Computed values

compound & space group & case & functional & remark & result & experimental value \\
\hline
Ba3SrBi2 & Immm & +0.75% (010) biaxial strain & DFT-PBE & - & calculated E_g 0.00 eV & - \\
Pb4GeCSn2 & Pm & - & DFT (r2SCAN) & - & calculated E_g 0.00 eV & - \\
NbTi3O8 & Pmm2 & - & DFT (LDA) & doubtful: it includes the strain energy of another functional's geometry & E_form -3.16 eV atom⁻¹ & - \\
Li2TaNbO6 & C2 & - & MACE-MPA-0 (machine-learned potential) & without LO-TO splitting & ω_max(Γ) 725 1/cm & - \\
Hf3TiVN5 & Imm2 & - & DFT-PBE & doubtful & mean atomic volume 10.8 A^3/atom & - \\
Sn5Se2Te3 & R-3m & - & DFT-PBEsol & - & E_form -0.35 eV atom⁻¹ & - \\
Rb2Ba3Sr3 & R3m & - & DFT-PBE & - & calculated E_g 0.00 eV & - \\
θ-TaN & P-6m2 & +3% biaxial strain in the (0001) plane, other dimensions held & DFT-PBE & - & density of states within about 0.2 eV of the Fermi energy 0.039 states/eV per atom; strain energy per atom 47.25 meV atom⁻¹; half-trace of the in-plane stress tensor (compression negative) 21.64 GPa & - \\
CdHg3I8 & P-42m & - & PBEsol+D3(BJ) & - & calculated E_g 1.16 eV & - \\
YAlO3 & R3 & - & MACE-MPA-0 (machine-learned potential) & - & mean atomic volume 11.8 A^3/atom & YAlO3 (P63/mmc): volume = 12.34 Å³/atom (diffraction) \\
GeSi3O8 & Pmmm & - & rigid-ion Morse (force field) & - & energy relative to the ordered Immm structure 0.824 meV atom⁻¹ & - \\
Ge2Sc2S2Te3 & Cm & under 1.5 GPa & DFT (r2SCAN) & - & mean atomic volume 25.5 A^3/atom & - \\